When Ba3ZnSb2O9 (space group P63/mmc) is calculated with r²SCAN0, the calculated direct gap Eg^dir is 5.65 eV. We ran r²SCAN0 on BaIn2O4 (space group P2_1/c) and found that its calculated direct gap Eg^dir is 3.92 eV. Experiment gives it a band gap of 2.8 eV (monoclinic, powder, diffuse reflectance).